| Compound | Symmetry | System | Functional | Remark | Result | observed |
|---|---|---|---|---|---|---|
| PdCu2AuSn2 | I4mm | - | PET-OMat-S (machine-learned potential) | - | compression modulus 93 GPa | - |
| CuBS2 | Amm2 | - | rev-vdW-DF2 | - | DOS near E_F (about ±0.4 eV) 0.150 states/eV per atom | - |
| GeSi3 | P3m1 | -2% isotropic strain within the (10-10) plane | DFT (LDA) | - | ΔE vs. the undeformed cell 11.02 meV atom⁻¹; average in-plane stress (σ_xx + σ_yy)/2 (tensile > 0) -4.416 GPa | - |
| Au | Fm-3m | at 8 GPa | LDA+SOC | - | DOS near E_F (about ±0.2 eV) 0.290 states/eV per atom; average Fermi velocity 13.09 10⁵ m/s | - |
| TaIrO4 | Cmmm | - | DFT (PBEsol) | - | DOS near E_F (about ±0.2 eV) 0.252 states/eV per atom | - |
| PbCdSe2 | R3m | - | DFT (PBE) | - | formation energy from the elements -0.5 eV per atom | - |
| MnZrO3 | R3c | -1% isotropic strain within the (0001) plane | DFT (PBE) | - | out-of-plane strain normal to (0001) 1.044 % | - |
| SiO2 | P6422 | +1.6% biaxial strain in the (0001) plane | DFT (PBEsol) | without LO-TO splitting | maximum zone-center phonon frequency (no LO-TO splitting) 1162 cm^-1 | unstrained SiO2 (P42/mnm): highest zone-centre phonon = 966.2 cm⁻¹ (Raman) |
| ZrTa3Si2 | Pmc21 | - | DFT (PBE) | - | lattice parameter a 5.149 Å; lattice constant b 6.283 Å; c lattice constant 6.285 Å; ρ_calc 11.28 g/cm3; average nearest-neighbor distance 2.626 Å; shortest Zr–neighbor distance in the first coordination shell 2.725 Å | - |
| BiSbTe3 | R3m | - | r2SCAN+rVV10 | - | formation energy from the elements -0.2 eV per atom | - |
| CsBiZr2O6 | P4/mmm | - | MACE-MPA-0+D3(BJ) (machine-learned potential) | without LO-TO splitting | maximum zone-center phonon frequency (no LO-TO splitting) 778 cm^-1 | - |
| BiSbS3 | - | sheet | HSE06@PBE | - | theoretical lowest direct bandgap 2.287 eV | - |